DFT results

Compound  Symmetry  measured  Functional  Remark  Result
monoclinic NaOsH2Cl8  #12  -  r²SCAN+rVV10  -  effective mass of electrons 4.80 m0
triclinic C28H20Br2HgN8O2  #2  -  r²SCAN+SOC  -  VB spin splitting 0.00 meV; valence-band linear Rashba/Dresselhaus spin-splitting coefficient 0.00 eV Å; conduction-band spin splitting Δc 0.00 meV; conduction band spin splitting parameter αc 0.00 eV Å
triclinic K2AgSnCl8  #2  -  r²SCAN+rVV10  -  n-type DOS effective mass 11 m0; NC (300 K) 9e+20 per cm³; ΔE to next CB (same spin) 1.75 eV; hole effective mass mp* 29 m0; hole DOS effective mass 12 m0; effective density of states for holes at T = 300 K 1e+21 per cm³
rhombohedral KAgB2Br8  #148  -  hybrid DFT (HSE06)  -  theoretical band gap 4.71 eV
tetragonal LaCu2Sb2O4Se2  #139  -  r²SCAN+rVV10  -  avg. Bader charge (La) 2.15 e; avg. Bader charge (Cu) 0.43 e; avg. Bader charge (Sb) 1.86 e; avg. Bader charge (O) -1.33 e; avg. Bader charge (Se) -0.71 e
tetragonal NiPt3Zn4  #139  -  DFT (r2SCAN)  -  abs(CQ) for Zn 6.37 MHz; highest zero-field quadrupole resonance frequency of the Zn nuclei 1.77 MHz
rhombohedral Cs2TlScBr6  #148  -  r²SCAN+rVV10  -  E_f -1.83 eV atom⁻¹
tetragonal Ca2MgPt4Zn3  #115  -  DFT (r2SCAN)  -  ρλ along the worst axis 20.7 ×10⁻¹⁶ Ω m²
monoclinic Ra2EuUO6  #14  -  DFT (r2SCAN)  -  density of states at the Fermi energy 1.08 per eV per atom
RbTlSiS3  C2/m  -  r²SCAN+rVV10  -  hole effective mass along the b axis 0.55 m0; mh at 17° to [001] 2.1 m0; hole effective mass mh* at 17° from the (100) normal 2.8 m0
orthorhombic Ca2CuAu2  #71  -  DFT (r2SCAN)  metallic, and in good metals electrons carry most of the heat  B/G 3.35; longitudinal elastic wave velocity (vl) 3.39 km/s; vt 1.57 km/s; vm 1.77 km/s; Debye temperature (ΘD) 187 K; κL,min 0.46 W m⁻¹ K⁻¹
Y2Ta2C3  C2/m  -  DFT (r2SCAN)  -  elastic modulus c46 14.6 GPa
orthorhombic LuRuB2  #62  -  DFT (r2SCAN)  -  elastic modulus c44 146 GPa; elastic modulus c55 143 GPa; elastic modulus c66 97.4 GPa
trigonal CsPa(PO4)2  #147  -  hybrid DFT (HSE06)  -  theoretical smallest valence-to-conduction band separation at the same k-point 4.52 eV; bandgap calculated with spin–orbit coupling (SOC) 4.35 eV; theoretical smallest direct gap including spin–orbit coupling (SOC) 4.35 eV
monoclinic Ba2V(BO3)2  #12  -  r²SCAN+U  -  B/G 3.04; longitudinal elastic wave velocity (vl) 5.10 km/s; vt 2.44 km/s; vm 2.74 km/s; Debye temperature (ΘD) 350 K; κL,min 1.0 W m⁻¹ K⁻¹
Au4In  Imma  -  DFT (r2SCAN)  -  bare Drude plasma energy 6.87 eV; minimum unscreened plasma energy over polarizations 5.67 eV; plasmonic figure of merit −ε′/ε″ at 633 nm 0.96; solar absorptance of an opaque sample 24 %; daylight transmittance of a 10 nm film 27 %; width of the hyperbolic frequency range 0.00 eV
hexagonal Hf3Zr2Ge3  #193  -  DFT (r2SCAN)  -  wavelength of the reflectance dip 720 nm; R at the reflectance dip 49 %
monoclinic manganese tungstate (MnWO4)  #13  refractive index = 2.22 (huebnerite, at 589 nm)  r²SCAN+U shifted to the HSE06 gap  -  refractive index for 589 nm light polarised parallel to the b-axis 2.25; n at 589 nm along the indicatrix axis 23° from the crystallographic c axis 2.34; refractive index at 589 nm for light polarized at 24° to a 2.46
monoclinic BaPuV2O8  #12  -  DFT (r2SCAN)  -  E_f -3.00 eV atom⁻¹
tetragonal TaNi2Au  #119  -  DFT (r2SCAN)  metallic, and in good metals electrons carry most of the heat  B/G 3.76; longitudinal elastic wave velocity (vl) 4.53 km/s; vt 2.01 km/s; vm 2.27 km/s; Debye temperature (ΘD) 282 K; κL,min 0.83 W m⁻¹ K⁻¹
rhombohedral TiV2MoO6  #146  -  r²SCAN+U  -  elastic modulus c11 302 GPa; elastic modulus c12 146 GPa; elastic modulus c13 157 GPa; elastic modulus c33 305 GPa; elastic modulus c44 41.4 GPa; elastic modulus c14 -5.5 GPa
Rb3BiNp2O9  P-3m1  -  DFT (r2SCAN)  -  effective mass of holes in the a–b plane 2.2 m0; c-axis hole effective mass 1.4 m0
trigonal GdMnSbO6  #149  -  r²SCAN+U  -  n-type DOS effective mass 12 m0; NC (300 K) 1.1e+21 per cm³; ΔE to next CB (same spin) 0.05 eV; hole effective mass mp* 3.4 m0; hole DOS effective mass 3.3 m0; effective density of states for holes at T = 300 K 1.5e+20 per cm³
hexagonal NbIrAl  #189  -  DFT (r2SCAN)  -  Ir–Al nearest-neighbor distance 2.60 Å; Nb–Ir nearest-neighbor distance 2.77 Å
hexagonal SrCu2Ga3  #191  -  DFT (r2SCAN)  -  mean Bader basin volume V_Bader of Sr 18.1 Å3; mean Bader basin volume V_Bader of Cu 15.5 Å3; mean Bader basin volume V_Bader of Ga 18.7 Å3
tetragonal ZrCuAl2  #123  -  DFT (r2SCAN)  -  volume-normalized absorption cross section of a small nanosphere in water (400–700 nm) 14 μm²/μm³; volume-normalized absorption cross section of a small nanosphere in water (700–1350 nm) 7.4 μm²/μm³
tetragonal InIrO4  #109  -  DFT (r2SCAN)  -  Drude plasma frequency 0.39 eV; root-mean-square Fermi velocity 1.42 ×10⁵ m/s; electrical resistivity times electron MFP 509 ×10⁻¹⁶ Ω m²; minimum plasma energy ħω_p 0.22 eV; ωp,max 0.44 eV; ρλ along the most favorable axis 401 ×10⁻¹⁶ Ω m²
orthorhombic IrCu5Al6  #71  -  DFT (r2SCAN)  -  Drude plasma frequency 5.60 eV; root-mean-square Fermi velocity 9.32 ×10⁵ m/s; electrical resistivity times electron MFP 15.3 ×10⁻¹⁶ Ω m²; minimum plasma energy ħω_p 4.97 eV; ωp,max 5.94 eV; ρλ along the most favorable axis 13.8 ×10⁻¹⁶ Ω m²
α-PbO2-type germanium dioxide  #60  GeO2 (P42/mnm): electronic permittivity = 4.1 (in the basal plane); GeO2 (hexagonal, P3121): refractive index = 1.71, size of the birefringence = 0.04  r²SCAN shifted to the HSE06 gap  -  refractive index in the long-wavelength limit 1.94; ε∞ 3.76; n at 589 nm 1.97; birefringence in the long-wavelength limit 0.040; birefringence value (Δn) at λ = 589 nm 0.038; Abbe no. 48
orthorhombic Cu3Au3Al2  #47  -  DFT (r2SCAN)  -  shear modulus 31.2 GPa; Young's modulus 87.7 GPa; Poisson's ratio 0.40; D_calc 12 g/cm3; K 152 GPa; universal elastic anisotropy index 9.3
orthorhombic lanthanum dicyanamide (LaC6N9)  #63  -  r²SCAN shifted to the HSE06 gap  -  photon energy at which the direct absorption coefficient reaches 1 μm⁻¹ 5.21 eV; theoretical optical absorption onset relative to Eg 0.19 eV; photon energy at which the direct absorption coefficient reaches 10 μm⁻¹ 5.38 eV; direct-transition absorption coefficient α(589 nm) 0.00 per μm; ideal solar cell efficiency for a 0.5 μm thick absorber with direct absorption only 0.0 %
tetragonal Zr2Fe2Rh2GaAl  #115  -  DFT (r2SCAN)  -  volume-normalized absorption cross section of a small nanosphere in water (400–700 nm) 10 μm²/μm³; volume-normalized absorption cross section of a small nanosphere in water (700–1350 nm) 5.8 μm²/μm³